TiWTa4 [P4/mmm]
functional: PBEsol
cell volume per atom: 17.0 Å3/atom

chalcopyrite AgGaS2 [I-42d], +3% biaxial strain in the (110) plane
functional: r2SCAN
cell volume per atom: 22.2 Å3/atom
experiment: unstrained AgGaS2 (I-42d): volume 21.30 Å³/atom (diffraction)

Al3GaN4 [R-3m], +0.75% [1-100] uniaxial strain
functional: PBEsol
cell volume per atom: 8.6 Å3/atom

GaCuC4P4 [P-43m]
functional: r2SCAN+D3(BJ)-ATM
cell volume per atom: 29.0 Å3/atom

LiBa2SbO [P4/mmm]
functional: MACE-MPA-0 (machine-learned potential)
cell volume per atom: 27.7 Å3/atom

titanium diselenide [P21/m]
functional: HISS
cell volume per atom: 23.6 Å3/atom
experiment: TiSe2 (P-3m1): volume 21.60 Å³/atom (diffraction)

InAlTe2 [R-3m]
functional: r2SCAN
cell volume per atom: 28.7 Å3/atom

tetragonal hafnia, +4.5% [001] uniaxial strain
functional: PBEsol
cell volume per atom: 11.2 Å3/atom
experiment: unstrained HfO2 (P21/c): volume 11.53 Å³/atom (diffraction)

Ca2Sc2Si2O [I4/mmm]
functional: r2SCAN-L
cell volume per atom: 20.2 Å3/atom

Ti6IrBi [Pm-3]
functional: HSE06
cell volume per atom: 16.8 Å3/atom

magnesium oxide [I4/m]
functional: PBEsol
cell volume per atom: 14.2 Å3/atom
experiment: MgO (Fm-3m): volume 9.33 Å³/atom (298 K, diffraction)

SbInO3 [Pnma]
functional: HSE06
cell volume per atom: 13.4 Å3/atom